DFT results

Compound; Space group; Case; Theory; Result; lab value
MgZnO₂; No. 156; -; DFT-PBEsol; "elastic stiffness coefficient c33 171.5 GPa; elastic stiffness coefficient c44 43.19 GPa"; -
WMo₂C₃; No. 187; -; DFT-r2SCAN; "elastic stiffness coefficient c33 926.6 GPa; elastic stiffness coefficient c44 281.1 GPa; ν (Hill average) 0.213; speed of sound (longitudinal, polycrystalline) 8.163 km s⁻¹; shear sound speed (polycrystalline) 4.928 km s⁻¹; Debye characteristic temperature from elastic data 743.9 K"; -
ScAlN₂; No. 123; -; DFT-PBEsol; "elastic stiffness coefficient c33 404.9 GPa; elastic stiffness coefficient c44 201.4 GPa; ν (Hill average) 0.190; speed of sound (longitudinal, polycrystalline) 10.55 km s⁻¹; shear sound speed (polycrystalline) 6.528 km s⁻¹; Debye characteristic temperature from elastic data 996.5 K"; -
Hg2Zn2S3Se; P3m1; -; DFT-r2SCAN; "elastic stiffness coefficient c33 125.0 GPa; elastic stiffness coefficient c44 18.41 GPa; ν (Hill average) 0.346; speed of sound (longitudinal, polycrystalline) 3.804 km s⁻¹; shear sound speed (polycrystalline) 1.846 km s⁻¹; Debye characteristic temperature from elastic data 216.0 K"; -
LiAlS₂ (lithium aluminum disulfide); No. 156; -; DFT-PBEsol; "elastic stiffness coefficient c33 58.01 GPa; elastic stiffness coefficient c44 11.93 GPa"; -
YAl2N3; P-3m1; -; DFT-PBE; "elastic stiffness coefficient c33 475.7 GPa; elastic stiffness coefficient c44 118.9 GPa; ν (Hill average) 0.258; speed of sound (longitudinal, polycrystalline) 8.532 km s⁻¹; shear sound speed (polycrystalline) 4.870 km s⁻¹; Debye characteristic temperature from elastic data 735.5 K"; -
NbMoS₄; No. 160; -; GFN1-xTB (tight binding); "elastic stiffness coefficient c33 92.03 GPa; elastic stiffness coefficient c44 4.19 GPa; ν (Hill average) 0.335"; -
Cd₂SSe; No. 156; lattice parameters set to Hg₂SSe values; DFT-PBEsol; "elastic stiffness coefficient c33 82.34 GPa; elastic stiffness coefficient c44 14.34 GPa; ν (Hill average) 0.347; speed of sound (longitudinal, polycrystalline) 3.738 km s⁻¹; shear sound speed (polycrystalline) 1.809 km s⁻¹; Debye characteristic temperature from elastic data 201.2 K"; -
SnSi5; P3m1; on the lattice of GeSi5; DFT-r2SCAN; "elastic stiffness coefficient c33 222.3 GPa; elastic stiffness coefficient c44 51.25 GPa; ν (Hill average) 0.294; speed of sound (longitudinal, polycrystalline) 7.376 km s⁻¹; shear sound speed (polycrystalline) 3.982 km s⁻¹; Debye characteristic temperature from elastic data 483.5 K"; -
wurtzite ZnTe; P63mc; -; DFT-PBE; "elastic stiffness coefficient c33 87.86 GPa; elastic stiffness coefficient c44 18.47 GPa"; -
rutile SnO2; P42/mnm; -; RPBE; "elastic stiffness coefficient c33 365.7 GPa; elastic stiffness coefficient c44 83.32 GPa; ν (Hill average) 0.279"; C33 449.6 GPa (single crystal), C44 103.1 GPa (single crystal, 300 K), Poisson's ratio 0.29 (single crystal, Voigt-Reuss-Hill average of ultrasonic elastic constants)
Ba₃SeTe₂; No. 187; lattice parameters set to Pb₃SeTe₂ values; DFT-PBEsol; "elastic stiffness coefficient c33 112.1 GPa; elastic stiffness coefficient c44 56.39 GPa"; -
TaC (tantalum carbide); No. 189; -; DFT-r2SCAN; "elastic stiffness coefficient c33 582.6 GPa; elastic stiffness coefficient c44 134.7 GPa"; -
InBNSb; No. 160; -; DFT (LDA); "elastic stiffness coefficient c33 231.3 GPa; elastic stiffness coefficient c44 34.30 GPa"; -
Sn₂CdZnO₄; No. 123; -; DFT-PBEsol; "elastic stiffness coefficient c33 192.7 GPa; elastic stiffness coefficient c44 34.20 GPa; ν (Hill average) 0.370; speed of sound (longitudinal, polycrystalline) 4.912 km s⁻¹; shear sound speed (polycrystalline) 2.231 km s⁻¹; Debye characteristic temperature from elastic data 311.8 K"; -
WZ indium phosphide; -; -; vdW-DF-cx; "elastic stiffness coefficient c33 123.8 GPa; elastic stiffness coefficient c44 24.35 GPa"; -